{"formula": "Sr2FeAsO6", "sg": "I4/m, tetragonal", "case": "spins alternating (101) planes", "xc": "GW (G0W0@r2SCAN)", "remark": "doubtful: differences from other cells or methods may come from unequal k-meshes, smearings or other settings", "lowest photon energy hν with α ≥ 10 μm⁻¹ [eV]": 4.026, "reflectance (589 nm) [%]": 15.95, "refractive index n (λ = 589 nm)": 2.330, "refractive index n (λ = 193 nm)": 1.719, "extinction coefficient k at 193 nm": 0.828}
{"formula": "C4H4GaI3N2", "sg": "P-1, triclinic", "case": "at 6 GPa", "xc": "PET-MAD-S 1.6+D3(BJ) (machine-learned potential)", "lowest ω_opt(Γ) (< 0 if imaginary) [cm-1]": 34.66}
{"formula": "Ca3In2As4", "sg": "C2/m, monoclinic", "xc": "DFT-PBEsol", "average volume per atom [Å3/atom]": 25}
{"formula": "C6H8N2O2", "sg": "P21/c", "case": "+2% biaxial strain in the (010) plane", "measured": "unstrained C6H8N2O2 (P21/c): volume 9.13 Å³/atom (100 K, diffraction)", "xc": "rVV10", "average volume per atom [Å3/atom]": 9}
{"formula": "SiGe", "sg": "P-4m2, tetragonal", "xc": "DFT-PBEsol", "average volume per atom [Å3/atom]": 21}
{"formula": "SrPd2Si2", "sg": "P4/nmm, tetragonal", "xc": "DFT (r2SCAN)", "average volume per atom [Å3/atom]": 19}
{"formula": "LiAgC2", "sg": "P-6m2, hexagonal", "case": "+1.5% biaxial strain in the (0001) plane", "xc": "HSE12", "CBM effective mass [m0]": 0.36}
{"formula": "LaYScAlO6", "sg": "R3, rhombohedral", "case": "-1% uniaxial strain along [11-20]", "xc": "DFT (LDA)", "remark": "doubtful", "hole effective mass (harmonic mean over directions) [m0]": 1.805}
{"formula": "Gd2NiAl4Si2", "sg": "I4/mmm", "xc": "PBEsol+SOC", "total magnetic moment per atom [μB per atom]": 1.5}
{"formula": "CaPdO3", "sg": "P63mc", "xc": "PET-OMAD-S (machine-learned potential)", "lowest ω_opt(Γ) (< 0 if imaginary) [cm-1]": -212.0}
{"formula": "NpCuPO", "sg": "P4/nmm", "measured": "volume 14.57 Å³/atom (100 K, diffraction)", "xc": "DFT-PBEsol", "average volume per atom [Å3/atom]": 14}
{"formula": "VSn2Se6", "sg": "C2/m", "xc": "r2SCAN+D3(BJ)", "ΔHf [eV atom⁻¹]": -0.5}
{"formula": "BaAgAsS4", "sg": "I-4, tetragonal", "xc": "hybrid DFT (HSE06)", "ΔHf [eV atom⁻¹]": -0.7}
{"formula": "Ti5Pt3", "sg": "P-4m2, tetragonal", "xc": "DFT-PBEsol", "ΔHf [eV atom⁻¹]": -0.8}
{"formula": "Zn3CdHg2S6", "sg": "P1, triclinic", "xc": "AM05", "remark": "doubtful: it includes the strain energy of another functional's geometry", "ΔHf [eV atom⁻¹]": -0.5}
{"formula": "Cs2KYBr6", "sg": "Fm-3m, cubic", "case": "+3.6% biaxial strain in the (001) plane, other dimensions held", "xc": "DFT (r2SCAN)", "calculated minimum direct band gap [eV]": 4.867}
{"formula": "Co2Pt2NiAl5", "sg": "Amm2", "case": "+2.4% uniaxial strain along [010]", "xc": "DFT-PBEsol", "average volume per atom [Å3/atom]": 13}
{"formula": "HfTaNbWSi2", "sg": "Ama2, orthorhombic", "xc": "SCAN+rVV10", "electronic DOS in a window of about ±0.4 eV centered on the Fermi energy [states/eV per atom]": 0.596}
{"formula": "CH3GeNO", "sg": "Pnma, orthorhombic", "case": "at 6 GPa", "xc": "DFT (LDA)", "CBM effective mass [m0]": 1.00}
{"formula": "In3Al2P3As2", "sg": "Cm, monoclinic", "xc": "PET-OMat-S (machine-learned potential)", "lowest ω_opt(Γ) (< 0 if imaginary) [cm-1]": 53.64}
{"formula": "Y3ScGa4", "sg": "Im-3m, cubic", "xc": "DFT (r2SCAN)", "ΔHf [eV atom⁻¹]": -0.6}
{"formula": "Sc5In2N7", "sg": "C2/m, monoclinic", "case": "C2/m order with 48% unlike pairs", "xc": "DFT (r2SCAN)", "ρ [g/cm3]": 5.542, "average nearest-neighbor distance ⟨dNN⟩ [Å]": 2.241, "a-axis length [Å]": 10.65, "cell parameter along the b axis [Å]": 3.231, "c lattice constant [Å]": 9.668, "conventional unit-cell parameter β [°]": 95.95}
{"formula": "Ba2PbUO6", "sg": "Fm-3m, cubic", "xc": "CHGNet 0.3.0 (machine-learned potential)", "average volume per atom [Å3/atom]": 18}
{"formula": "PdTe2", "sg": "P-3m1", "case": "-3% biaxial strain in the (10-10) plane", "xc": "DFT-PBEsol", "electronic DOS in a window of about ±0.2 eV centered on the Fermi energy [states/eV per atom]": 0.481, "⟨vF⟩ [10⁵ m/s]": 6.584, "average in-plane normal stress (+ tensile, − compressive) [GPa]": -3.108}